Calculated properties

[DFT-PBEsol] MgTe₂Zn (R3m), In_Zn, substitution level 1/7: unit-cell edge length a = 4.467 Å, lattice parameter c = 21.84 Å, average nearest-neighbor distance at the 4-coordinate dopant site = 2.955 Å, volumetric strain based on volume per atom = 2.719 %
[DFT-PBE] skutterudite As₃Co: unit-cell edge length a = 8.267 Å; vs observed: a = 8.204 Å